{"compound": "dolomite-type MgCdC2O6", "space_group": "R-3", "system": "Ga substituting for Mg, 1 in 4", "method": "SCAN", "remark": "doubtful: it includes the strain energy of another functional's geometry", "energy of substitution [eV]": 5.3}
{"compound": "tetragonal BaAl4 (100)", "space_group": "I4/mmm, #139", "system": "thickness t = 13.7 Å", "method": "r²SCAN", "remark": "doubtful: it includes the strain energy of another functional's geometry", "surface energy per unit area [J/m^2]": 0.8}
{"compound": "orthorhombic GeS", "space_group": "Pnma, #62", "system": "2D form, 3-layer-thick film", "lab value": "bulk GeS (Pnma): smallest direct gap 1.6 eV (single crystal, room-temperature absorption)", "method": "HSE06@PBE", "theoretical minimum direct band gap [eV]": 1.988}
{"compound": "Au2PbP2", "space_group": "Cmcm", "system": "(110) surface, 12.7 Å film", "method": "r²SCAN", "E_vac − E_F [eV]": 4.6}
{"compound": "WC-type MoP (11-20)", "system": "thickness t = 4.8 Å", "method": "PBE", "remark": "doubtful: it includes the strain energy of another functional's geometry", "surface energy per unit area [J/m^2]": 2.3}
{"compound": "hR3-CaSi2 (11-20)", "system": "thickness t = 5.7 Å", "method": "r²SCAN", "surface energy per unit area [J/m^2]": 1.1}
{"compound": "rhombohedral TaS2", "space_group": "R-3m, #166", "system": "2D form, 4-layer-thick film", "method": "optB88-vdW", "electronic density of states near the Fermi level (within about 0.2 eV) [states/eV per atom]": 0.539}
{"compound": "BiSbSeTe2", "system": "substitutional chlorine on the selenium site in a sheet, substitution level 1/4", "method": "PW91", "E_vac − E_F [eV]": 4.1}
{"compound": "cubic BaZrO3", "space_group": "Pm-3m, #221", "system": "substitutional nitrogen on the oxygen site, doped with 4.76% nitrogen", "lab value": "undoped BaZrO3 (perovskite, Pm-3m): band gap 5.0 eV (powder, optical spectroscopy)", "method": "PBEsol", "remark": "doubtful: the cells may be in different spin or electronic states, so their differences needn't come from the stated change", "theoretical width of the largest electronic gap close to E_F [eV]": 2.047, "theoretical occupied-unoccupied gap [eV]": 0.446}
{"compound": "monoclinic BeAl2O4", "space_group": "P21/m, #11", "lab value": "BeAl2O4 (Pnma): band gap 9.0 eV (approximate value)", "method": "LDA", "theoretical energy band gap [eV]": 4.7}
{"compound": "TaGeSi", "space_group": "P3212", "system": "(0001) surface, 8.9 Å film", "method": "PBE", "electronic density of states near the Fermi level (within about 0.2 eV) [states/eV per atom]": 0.698}
{"compound": "Mg2AgZn", "space_group": "Fm-3m", "system": "(110) surface, 7.0 Å film", "method": "r²SCAN", "surface energy per unit area [J/m^2]": 0.9}
{"compound": "trigonal Mo3CrN4", "space_group": "P-3m1, #164", "system": "neutral chromium vacancy, 32-atom simulation cell", "method": "r²SCAN", "electronic density of states near the Fermi level (within about 0.4 eV) [states/eV per atom]": 0.321, "spin polarization P close to the Fermi level [%]": -8.09, "M_tot per cell [μB]": 8.629, "maximum spin magnetic moment on a single atom [μB]": 2.294}
{"compound": "fcc Sc (111)", "system": "thickness t = 5.4 Å", "method": "PBEsol", "electronic density of states near the Fermi level (within about 0.2 eV) [states/eV per atom]": 2.848}
{"compound": "monoclinic LiAg3Cl4 (100)", "space_group": "C2/m, #12", "system": "thickness t = 12.8 Å", "method": "HSE06@PBE", "ionization potential (IP) [eV]": 7.2}
{"compound": "orthorhombic CdHgTe2 (100)", "space_group": "Pmn21, #31", "system": "thickness t = 6.9 Å", "method": "HSEsol", "theoretical energy band gap [eV]": 2.1}